| compound | symmetry | case | experiment | method | remark | result |
|---|---|---|---|---|---|---|
| ordered SrMg0.5Zn0.5 | P4/mmm | [100]–[001] shear strain: +3.38% | - | HSE06 hybrid DFT | - | calculated band gap 0.00 eV |
| Ta4AlC2As | P-6m2 | - | - | DFT (PBEsol) | - | formation energy -0.60 eV/atom |
| Ba5P4 | Cmce | - | - | DFT (PBEsol) | without LO-TO splitting | highest zone-center phonon 370 cm-1 |
| Ag3AuSe2 | R-3c | fixed Na3AuSe2 cell | unstrained Ag3AuSe2 (I4132): band gap = 0.9 eV (powder, diffuse reflectance) | GW (G0W0 from HSE06) | - | calculated band gap 1.52 eV |
| BaSnZr2O6 | Imm2 | - | - | SevenNet-l3i5+D3(BJ) (machine-learned potential) | - | volume 15.0 Å³/atom |
| CrHfAs2 | P-3m1 | +2% biaxial strain in the (0001) plane, other dimensions held | - | DFT (PBEsol) | - | magnetic moment 0.00 μB/atom |
| Li2CdPbBr6 | R3 | - | - | optB88-vdW | - | bulk modulus 25 GPa |
| Pb2CaS3 | P-3m1 | - | - | PET-OMat-S (machine-learned potential) | without LO-TO splitting | highest zone-center phonon 255 cm-1 |
| VRhSn | F-43m | fixed TaRhSn cell | - | r2SCAN meta-GGA | - | mean distance to the nearest neighbour 2.665 Å; mean distance from the V site to its 4 nearest neighbours 2.665 Å |
| ScIrGa2 | Cmcm | uniaxial strain ∥ [010]: +3% | - | r2SCAN meta-GGA | without LO-TO splitting | highest zone-center phonon 240 cm-1 |
| InGa2BAs3P | Cm | - | - | DFT-LDA | doubtful: the gap is so narrow that the bands may be crossed or inverted | calculated smallest direct gap 0.075 eV |
| AgYS2 | I4_1/amd | - | - | DFT (PBEsol) | - | electron effective mass 0.25 m_e |